Y2ZnIn (space group P4/mmm) by MS0 -> density of states within about 0.2 eV of the Fermi level 0.663 states/eV per atom, mean Fermi velocity 3.651 10⁵ m/s
NaLi3Sr2Se4 (space group Cm) by r2SCAN (remark: without LO-TO splitting) -> highest zone-center phonon frequency 354 cm⁻¹
TaNb3P2N2 (space group Cm, no. 8) by optB88-vdW (remark: doubtful: it includes the strain energy of another functional's geometry) -> energy of mixing from TaNb3P4 and TaNb3N4 in the Cm structure 242.9 meV/atom
NbPdSi (space group Pnma) by LDA -> density of states within about 0.4 eV of the Fermi level 0.574 states/eV per atom
NaO (sodium peroxide) (space group P63/mmc, no. 194), at p = 4.5 GPa by AM05 (remark: without LO-TO splitting) -> highest zone-center phonon frequency 813 cm⁻¹ [experiment: NaO (P-62m) at ambient pressure: highest zone-centre phonon 793 cm⁻¹ (powder, Raman spectroscopy)]
Al3AsSb2 (space group P3m1, no. 156) by PET-MAD-S 1.6 (machine-learned potential) -> volume 27.3 Å³ per atom
ordered Sn0.8Ge0.2Te (space group I4, no. 79) by r2SCAN -> hole mass (harmonic mean over directions) 0.115 m_e
Hf2Ge (space group I4/mcm, no. 140), uniaxial strain ε = +0.5% along [110] by r2SCAN -> volume 19.2 Å³ per atom
Hf2CrIn (space group P4/mmm, no. 123) by HSE03+SOC -> density of states within about 0.2 eV of the Fermi level 0.408 states/eV per atom, mean Fermi velocity 4.016 10⁵ m/s
NbRuIrCo (space group Pmmm, no. 47), at p = 1.5 GPa by PBEsol (remark: without LO-TO splitting) -> highest zone-center phonon frequency 215 cm⁻¹
RbAgO2 (space group Pmmm, no. 47) by PBEsol -> calculated band gap 0.71 eV
TiSnS2Se2 (space group Pm, no. 6), at p = 2 GPa by TM -> density of states within about 0.2 eV of the Fermi level 0.233 states/eV per atom
Hf2MoCN2 (space group Imm2, no. 44) by r2SCAN -> density of states within about 0.2 eV of the Fermi level 0.372 states/eV per atom, Drude plasma energy (mean over directions) 4.666 eV, resistivity times mean free path, ρλ (mean over directions) 12.80 10⁻¹⁶ Ω m²
HfV3P2 (space group I4mm, no. 107), (110)-plane biaxial strain: -0.75% by r2SCAN -> lattice constant a 3.545 Å, lattice constant c 13.17 Å, density 7.892 g/cm³, mean distance to the nearest neighbour 2.489 Å, shortest distance from Hf to its first shell of neighbours 2.497 Å, longest distance from Hf to its first shell of neighbours 2.593 Å
CuGaO2 (space group Pna21) by PBEsol -> formation energy -1.21 eV per atom
HfIrCu (space group Cmcm, no. 63) by PET-MAD-S 1.6 (machine-learned potential) (remark: without LO-TO splitting) -> highest zone-center phonon frequency 233 cm⁻¹
ordered Al0.5In0.5O (space group I4mm, no. 107), uniaxial strain ε = +2% along [110] by r²SCAN+D4 -> static dielectric constant 9.4
Ag2SiTe3 (space group Imm2) by PET-OMat-S (machine-learned potential) -> volume 31.3 Å³ per atom
Ba2Pt2RhAuB4 (space group C222, no. 21) by HSE06 -> formation energy -0.27 eV per atom
CoCu2In2 (space group P3m1), at 16 GPa by WC -> density of states within about 0.2 eV of the Fermi level 0.657 states/eV per atom, largest spin moment on one atom 0.000 μB
Bi2O2Te (space group I4/mmm) by HSE06 -> volume 20.1 Å³ per atom
Hf2CN (space group P4/nmm, no. 129) by LAK -> formation energy -1.52 eV per atom
HfVC (space group Pmn21, no. 31) by HSE06 -> density of states within about 0.2 eV of the Fermi level 0.528 states/eV per atom
Heusler NbRu2Ga by optPBE-vdW -> calculated band gap 0.00 eV